Calculated properties

Within rev-vdW-DF2, 1T-TiSe2 in P-3m1 is found to have a cell volume per atom of 21.4 Å³/atom. In experiments on TiSe2 (P-3m1), the volume is 21.80 Å³/atom (diffraction). trigonal W₄SSe₇ in P3m1 (+2.4% uniaxial strain along [1-100]) was studied in GFN1-xTB (tight binding), where its cell volume per atom equals 18.9 Å³/atom. monoclinic AlGa₂InO₆ in Cm (-1% biaxial strain in the (010) plane) was studied in MACE-MPA-0 (machine-learned potential), where its cell volume per atom equals 11.4 Å³/atom. Within non-SCC DFTB (tight binding), cubic SiO₂ in P2₁3 is found to have a cell volume per atom of 14.1 Å³/atom. Experiment gives it a volume of 15.29 Å³/atom (diffraction). Within AM05, MnTe in P63/mmc (-1.5% biaxial strain in the (0001) plane) is found to have a cell volume per atom of 21.3 Å³/atom. As measured, unstrained MnTe (Fm-3m) has a volume of 26.73 Å³/atom (diffraction). rhombohedral GeTe (+1% biaxial strain in the (0001) plane) was studied in PBE, where its cell volume per atom equals 29.0 Å³/atom. In experiments on unstrained GeTe (Fm-3m), the volume is 27.16 Å³/atom (diffraction). orthorhombic Ru₂Ni in Immm was studied in r2SCAN, where its cell volume per atom equals 12.6 Å³/atom. orthorhombic BaTeF₆ in Fdd2 (-2% uniaxial strain along [010]) was studied in PET-OMat-S (machine-learned potential), where its cell volume per atom equals 17.2 Å³/atom. Measurements on unstrained BaTeF6 (Fdd2) find a volume of 16.11 Å³/atom (diffraction). Within PBE, Cu3TaSe4 in P-43m is found to have a cell volume per atom of 23.7 Å³/atom. hexagonal MoWS₄ in P6̄m2 (+2.25% biaxial strain in the (0001) plane) was studied in PET-OMat-S+D3(BJ) (machine-learned potential), where its cell volume per atom equals 18.2 Å³/atom. orthorhombic Cu₃Ni in Cmmm (at 3 GPa) was studied in r2SCAN, where its cell volume per atom equals 11.0 Å³/atom. Within rVV10, trigonal Te in P3₁21 is found to have a cell volume per atom of 35.5 Å³/atom. As measured, it has a volume of 33.94 Å³/atom (diffraction). Within PBEsol, monoclinic CoPdTi₂Si₄ in Pm (at 3 GPa) is found to have a cell volume per atom of 13.4 Å³/atom. tetragonal NbO₂ in I4₁/amd was studied in PBE, where its cell volume per atom equals 12.0 Å³/atom. Experiment gives NbO2 (I41/a) a volume of 11.68 Å³/atom (diffraction). T2-V₅B₂Si (-2% uniaxial strain along [110]) was studied in r2SCAN, where its cell volume per atom equals 10.9 Å³/atom. Experiment gives unstrained V5B2Si (I4/mcm) a volume of 11.38 Å³/atom (diffraction). Within PBE, orthorhombic Au₂ClBr in Amm2 (remark: doubtful: it relaxed to a cell whose proportions differ from the given one's by over 8%) is found to have a cell volume per atom of 23.3 Å³/atom.